DFT results

compound, symmetry, system, theory, remark, result, experiment
LiOH, P4/nmm, -, DFT (PBEsol), -, calculated largest energy gap near the Fermi level 4.189 eV; calculated E_gap (HOMO-LUMO) 4.189 eV, -
In3AlP3Sb, Pm, -, GW (G0W0 from r2SCAN), -, calculated largest energy gap near the Fermi level 0.496 eV; calculated E_gap (HOMO-LUMO) 0.496 eV, -
Ba2Nb2O7, P21, "Cs substituting for Ba (12-fold site), 1 in 8", DFT (r2SCAN), -, calculated largest energy gap near the Fermi level 3.439 eV; calculated E_gap (HOMO-LUMO) 0.000 eV, -
In6GaP3As4, R3m, "Si atom occupying an As lattice site (SiAs) (site 4 of 4), 1 in 16", hybrid DFT (HSE06), -, calculated largest energy gap near the Fermi level 0.369 eV; calculated E_gap (HOMO-LUMO) 0.000 eV, -
AgAlO2, Pna21, "B substituting for Al, 1 in 8", hybrid DFT (HSE06), -, calculated largest energy gap near the Fermi level 2.370 eV; calculated E_gap (HOMO-LUMO) 2.370 eV, "undoped AgAlO2 (orthorhombic β, Pna21): band gap 2.95 eV"
Ga2BP3, P3m1, -, DD-RSH-CAM, -, calculated largest energy gap near the Fermi level 1.690 eV; calculated E_gap (HOMO-LUMO) 1.690 eV, -
LiLa2FeO6, R-3, -, CAM-B3LYP, not the ground state, calculated largest energy gap near the Fermi level 5.513 eV; calculated E_gap (HOMO-LUMO) 5.513 eV; largest local spin magnetic moment μ_spin 2.695 μB, -
In5AlAs6, C2, "neutral In vacancy (VIn) (site 1 of 5), 36-atom cell", hybrid DFT (HSE06), -, calculated largest energy gap near the Fermi level 0.571 eV; calculated E_gap (HOMO-LUMO) 0.000 eV, -
Sn4Ge4SSe7, Pm, -, hybrid DFT (HSE06), -, calculated largest energy gap near the Fermi level 1.049 eV; calculated E_gap (HOMO-LUMO) 1.049 eV, -
Ag4TeO4S, P213, "Mn substituting for Ag (6-fold site), 1 in 16", PBE0, "doubtful: the k-mesh, or the interpolation on it, may be too coarse", calculated largest energy gap near the Fermi level 1.211 eV, -
YInAlN3, P21, "Ca atom occupying an Y lattice site (CaY), 1 in 6", hybrid DFT (HSE06), -, calculated largest energy gap near the Fermi level 1.911 eV; calculated E_gap (HOMO-LUMO) 0.891 eV; total spin magnetic moment of the cell 1 μB; largest local spin magnetic moment μ_spin 0.590 μB, -
MgV2P2O10, C2/m, "neutral P self-interstitial (P(i)), 30-atom cell", TASK, -, calculated largest energy gap near the Fermi level 0.861 eV; calculated E_gap (HOMO-LUMO) 0.000 eV, -
InAl4P5, Cm, "Si atom occupying an In lattice site (SiIn), 1 in 5", hybrid DFT (HSE06), -, calculated largest energy gap near the Fermi level 2.178 eV; calculated E_gap (HOMO-LUMO) 0.000 eV, -
Si2N2O, Cmc21, -, evGW0@r2SCAN, -, calculated largest energy gap near the Fermi level 7.368 eV; calculated E_gap (HOMO-LUMO) 7.368 eV, -
β-B2O3, Cmc21, "H atom occupying an O lattice site (HO) (3-fold site), 1 in 18", r2SCAN+D3(BJ)-ATM, -, calculated largest energy gap near the Fermi level 3.722 eV; calculated E_gap (HOMO-LUMO) 1.750 eV, undoped B2O3 (amorphous): optical gap 7.2 eV (UV absorption edge)
wolframite-type NiMoO4, P2/c, -, hybrid DFT (HSE06), not the ground state, calculated largest energy gap near the Fermi level 3.101 eV; calculated E_gap (HOMO-LUMO) 3.101 eV; largest local spin magnetic moment μ_spin 1.731 μB, "band gap 1.7 eV (polycrystal, 295 K, optical reflectance edge); NiMoO4 (C2/m): ordered moment 1.62 μB (for Ni, 1.5 K, neutron powder diffraction)"